With HSEsol, we obtain for ordered Rb₁.₅K₀.₅S in P4̄m2 a computed bandgap of 2.8 eV.
Calculations on ordered Cd₀.₂Zn₀.₈Te in P3m1 with r2SCAN yield an a of 4.368 Å, a c lattice constant of 36.14 Å, a calculated density of 5.626 g/cc and an average nearest-neighbor distance of 2.666 Å.
With PBEsol, we obtain for RuTa₂Zr in P4mm a ΔEf of -0.2 eV per atom.
With r2SCAN, we obtain for PdCoTi₂La in I4mm an electronic density of states near the Fermi level (within about 0.2 eV) of 0.738 states/eV per atom.
Calculations on hexagonal-diamond Ge (under uniaxial strain of +3% in the [11̄00] direction) with r2SCAN yield a mean strain normal to the load axis of -0.466 %.
Calculations on Sn₂Au₂Ba in P2₁/m with PBEsol yield a ΔEf of -0.6 eV per atom.
With PBEsol, we obtain for ZnAt₂ in I4̄2d a bulk elastic modulus of 10 GPa.
With WC, we obtain for cubic AlP ((111)-plane biaxial strain: -3%) a V/N of 20 Å³/atom.
Calculations on NiCoIr₂Ge₈ in I4/mmm with PBEsol yield a bulk elastic modulus of 143 GPa.
With PBEsol, we obtain for rosiaite-type CaSb₂O₆ ((0001) in-plane biaxial strain of -4.5%, no out-of-plane cell relaxation) a total energy per atom referenced to zero strain of 67.67 meV atom⁻¹ and a ⟨σ∥⟩ (tension positive) of -19.57 GPa.
With HSE06, we obtain for NiSrSi in P4/nmm a C33 of 36.06 GPa, a C44 of 16.29 GPa, a VRH Poisson's ratio of 0.205, a polycrystalline longitudinal elastic wave velocity vl of 3.799 km/s, a vt (polycrystal) of 2.314 km/s and a θD from elastic constants of 265.5 K.
Calculations on La₄N₃ in Pm3̄m with PET-MAD-S 1.6 (machine-learned potential) yield a V/N of 21 Å³/atom.
With PBEsol, we obtain for Ti4Fe in I4/m a C33 of 239.6 GPa, a C44 of 48.36 GPa, a VRH Poisson's ratio of 0.329, a polycrystalline longitudinal elastic wave velocity vl of 6.160 km/s, a vt (polycrystal) of 3.111 km/s and a θD from elastic constants of 422.6 K.
As measured, TiO2 (P42/mnm) has a volume of 10.41 Å³/atom (diffraction). With r2SCAN, we obtain for TiO₂ in C2/m a V/N of 12 Å³/atom.
With optPBE-vdW, we obtain for Ga₄AsBi₃ in R3m an electronic density of states near the Fermi level (within about 0.2 eV) of 0.134 states/eV per atom.
Calculations on AgMgBaGe₂ in I4̄m2 with PBEsol yield a C33 of 93.67 GPa, a C44 of 50.04 GPa, an isotropically averaged Drude plasma energy of 4.059 eV, a Drude ħω_p (ab-plane component) of 4.185 eV, a c-axis Drude plasma frequency of 3.795 eV and a direction-averaged resistivity scaling figure of merit (ρ0λ) of 22.01 10⁻¹⁶ Ω m².